VCr₂Sn (Fm3̄m, No. 225) by PBEsol (remark: doubtful) -> Debye characteristic temperature from elastic data 437.3 K
InGaAl₂O₆ (R3, No. 146) by PBE -> Debye characteristic temperature from elastic data 629.0 K
BaAlSi (P-6m2) by PBEsol -> Debye characteristic temperature from elastic data 344.2 K
Zn6SSe4Te (P3m1) by PBE -> Debye characteristic temperature from elastic data 263.6 K
HfVN₂ (P6̄m2, No. 187) by PBEsol -> Debye characteristic temperature from elastic data 589.2 K
BaSrH₄ (P4/mmm, No. 123) by PBEsol -> Debye characteristic temperature from elastic data 309.2 K
CuPt-ordered InGaSb₂ (R3m, No. 160) by PBEsol (remark: doubtful) -> Debye characteristic temperature from elastic data 211.9 K
Pb2HfTiO6 (P4mm) by SevenNet-0 (machine-learned potential) -> Debye characteristic temperature from elastic data 306.0 K
NbRu (P4/mmm) by r²SCAN -> Debye characteristic temperature from elastic data 326.1 K
In₈P₇As (Fmm2, No. 42) by PET-OMAD-S (machine-learned potential) -> Debye characteristic temperature from elastic data 283.2 K
Ga₂PAs (P3m1, No. 156) by PBEsol -> Debye characteristic temperature from elastic data 374.3 K
SnSiO₄ (C222₁, No. 20) by SevenNet-l3i5+D3(BJ) (machine-learned potential) -> Debye characteristic temperature from elastic data 261.5 K
Mo₃W₅N₈ (P3̄m1, No. 164) by PET-OMat-S (machine-learned potential) (remark: doubtful: the cells may differ in a second way, such as a distortion that only some of them made, so their differences needn't come from the stated change) -> Debye characteristic temperature from elastic data 622.4 K
In₂BP₂As (Imm2, No. 44) by MACE-MPA-0 (machine-learned potential) -> Debye characteristic temperature from elastic data 282.2 K
Pd₃Ta (I4/mmm, No. 139), at the lattice parameters of Pd₃Cu by PBEsol -> Debye characteristic temperature from elastic data 413.3 K
Ga4P2AsSb (Cm) by PET-OMAD-S (machine-learned potential) -> Debye characteristic temperature from elastic data 324.5 K
MgCdHgS3 (P3m1) by PBEsol -> Debye characteristic temperature from elastic data 215.0 K
lithium scandium oxide (LiScO₂) (R3̄m, No. 166) by SevenNet-l3i5 (machine-learned potential) -> Debye characteristic temperature from elastic data 627.6 K
β-cobalt metal by LDA -> Debye characteristic temperature from elastic data 541.2 K [experiment: Debye temperature = 410 K (cubic)]
Ga₃PAsSb (Imm2, No. 44) by PBE -> Debye characteristic temperature from elastic data 313.1 K
bcc Fe (Im-3m) by r²SCAN -> Debye characteristic temperature from elastic data 422.5 K [experiment: Debye temperature = 470 K (compiled low-temperature limit)]
TaFe3 (Fm-3m) by WC -> Debye characteristic temperature from elastic data 393.7 K
InAlGaSb₃ (Cm, No. 8) by PET-MAD-S 1.6 (machine-learned potential) -> Debye characteristic temperature from elastic data 234.6 K
B4Al2P5As (Pmm2) by PBEsol (remark: doubtful) -> Debye characteristic temperature from elastic data 709.9 K